{"formula": "Zr3SnO8(001)", "sg": "P1, triclinic", "xc": "r²SCAN", "surface energy σ [J/m^2]": 1.37}
{"formula": "LiAlTiO4(001)", "sg": "P4322, tetragonal", "xc": "r²SCAN", "surface energy σ [J/m^2]": 1.19}
{"formula": "Ti6Ge5(101)", "sg": "Ibam, orthorhombic", "xc": "r²SCAN", "surface energy σ [J/m^2]": 1.71}
{"formula": "Ca5Se4S", "sg": "Immm, orthorhombic", "xc": "r²SCAN", "volumetric mass density [g/cm^3]": 3.57, "decomposition energy ΔE_d (compound minus competing phases) [meV/atom]": 6, "cohesive energy per atom [eV/atom]": 4.69}
{"formula": "antiperovskite Ca3GeN", "xc": "r²SCAN", "volumetric mass density [g/cm^3]": 3.12, "decomposition energy ΔE_d (compound minus competing phases) [meV/atom]": -2, "cohesive energy per atom [eV/atom]": 3.85, "Fermi-level density of states [per eV per atom]": 0.59}
{"formula": "Ca3Co2O7", "sg": "Cmc21, orthorhombic", "xc": "r2SCAN+U", "volumetric mass density [g/cm^3]": 4.46, "decomposition energy ΔE_d (compound minus competing phases) [meV/atom]": 83}
{"formula": "melilite-type Ba2CuGe2O7", "xc": "r2SCAN+U", "spin-spiral stabilization energy relative to the most stable collinear configuration [meV per magnetic atom]": 0.0, "angular deviation δθ from collinearity for the nearest twisted spin pair in the magnetic spiral [°]": 0.00, "spin-spiral rotation angle per unit length [° per nm]": 0}
{"formula": "grattarolaite (Fe3O3(PO4))", "xc": "r2SCAN+U", "theoretical direct band gap [eV]": 2.76}
{"formula": "D019 Fe3Sn", "case": "transition: Curie", "xc": "r2SCAN linear response, Monte Carlo", "Curie temperature from linear response [K]": 1321, "observed": "Curie temperature = 743 K"}
{"formula": "CaY2Te4", "sg": "P2/m", "xc": "r²SCAN", "magnetization M [μB/atom]": 0.00}
{"formula": "Sc3Co2Ge3", "sg": "Cmcm, orthorhombic", "xc": "r²SCAN", "volumetric mass density [g/cm^3]": 5.93, "decomposition energy ΔE_d (compound minus competing phases) [meV/atom]": 12, "cohesive energy per atom [eV/atom]": 4.87, "Fermi-level density of states [per eV per atom]": 0.35}
{"formula": "La3AlO6", "sg": "Cmc21, orthorhombic", "xc": "r²SCAN", "mean atomic volume [A^3/atom]": 15.6}
{"formula": "Cu2CoSiO5", "sg": "C2/c, monoclinic", "xc": "r2SCAN+U", "maximum local magnetic moment [μ_B]": 2.59, "μ_0M_s [T]": 0.00, "lowest energy among non-FM spin configurations, referenced to FM [meV per magnetic atom]": -22}
{"formula": "Mg2SbN3", "sg": "C2/m, monoclinic", "xc": "diffusion Monte Carlo on cohesion (with LDA's fixed nodes, against r2SCAN)", "DMC correction to the cohesive energy [eV/atom]": 0.00}
{"formula": "Li4TiS4", "sg": "I-42m", "xc": "a photovoltaic cell's simulation (drift-diffusion, with HSE06's gap and AMSET on r2SCAN's bands)", "power conversion efficiency under 405 nm laser illumination [%]": 0.00}
{"formula": "BaGdPd2P2", "sg": "P63/mmc, hexagonal", "xc": "r²SCAN", "volumetric mass density [g/cm^3]": 7.23, "decomposition energy ΔE_d (compound minus competing phases) [meV/atom]": 3, "cohesive energy per atom [eV/atom]": 4.73, "Fermi-level density of states [per eV per atom]": 0.26}
{"formula": "Cs2AgMnCl6", "sg": "I4/mmm, tetragonal", "xc": "HSE", "remark": "the magnetic order is undecided", "maximum local magnetic moment [μ_B]": 4.26, "μ_0M_s [T]": 0.00}
{"formula": "CeThN2", "sg": "R-3m, rhombohedral", "xc": "r²SCAN", "formation energy [eV/atom]": -1.73}
{"formula": "Zr6Rh7Al16", "sg": "Fm-3m, cubic", "xc": "r²SCAN", "formation energy [eV/atom]": -0.90}
{"formula": "SrAu3Ge", "sg": "P4/nmm", "xc": "r²SCAN", "modulus of rigidity [GPa]": 23, "Young's modulus E [GPa]": 64}
{"formula": "Rb3Mn2F7", "sg": "I4/mmm", "xc": "r2SCAN+U", "modulus of rigidity [GPa]": 23, "Young's modulus E [GPa]": 60}
{"formula": "Cs3CoF5", "sg": "I4/mcm", "case": "(112) surface", "xc": "r²SCAN", "surface energy σ [J/m^2]": 0.26}
{"formula": "Ba2MnTiO6", "sg": "R-3m, rhombohedral", "xc": "r2SCAN+U", "magnetization M [μB/atom]": 0.00}
{"formula": "Al2O3(210)", "sg": "Pbcn, orthorhombic", "xc": "r²SCAN", "surface energy σ [J/m^2]": 1.75, "observed": "Al2O3 (phase not stated): mean surface energy = 0.905 J/m² (polycrystal)"}
{"formula": "LaCr4Al8", "sg": "I4/mmm, tetragonal", "xc": "r²SCAN", "magnetization M [μB/atom]": 0.00}
{"formula": "LaAsP4", "sg": "P21/m, monoclinic", "xc": "r2SCAN+D4", "formation energy [eV/atom]": -0.68}
{"formula": "AgCrS2", "sg": "R3m", "xc": "the RPA on the spins' coupling (on r2SCAN+U's orbitals)", "remark": "too small to rank the orders", "FM stabilisation energy in the random-phase approximation (RPA) [meV per magnetic atom]": 1}
{"formula": "NdMn2Ge2", "sg": "I4/mmm, tetragonal", "xc": "r²SCAN", "remark": "4f moments left out", "maximum local magnetic moment [μ_B]": 3.65, "μ_0M_s [T]": 0.00, "spin polarization ratio at the Fermi energy (absolute value) [%]": 0.00, "lowest energy among non-FM spin configurations, referenced to FM [meV per magnetic atom]": -76.1, "observed": "ordered moment = 2.7 μB (for Mn, 2 K, neutron diffraction), saturation moment per atom = 1.2 μB (ThCr2Si2 type, powder, 4.2 K, at 20 kOe, Faraday method)"}
{"formula": "Ta4BeB3(013)", "sg": "Amm2, orthorhombic", "xc": "r²SCAN", "surface energy σ [J/m^2]": 3.71}
{"formula": "Zn5TeSe4", "sg": "R3m, rhombohedral", "xc": "r2SCAN+rVV10", "magnetization M [μB/atom]": 0.00}
{"formula": "CaPdZn", "sg": "Pnma, orthorhombic", "xc": "r²SCAN", "mean atomic volume [A^3/atom]": 19.9}
{"formula": "In2Te2S", "sg": "Imm2, orthorhombic", "xc": "AFQMC on the volume (against r2SCAN+rVV10)", "AFQMC volume correction [%]": -1.1}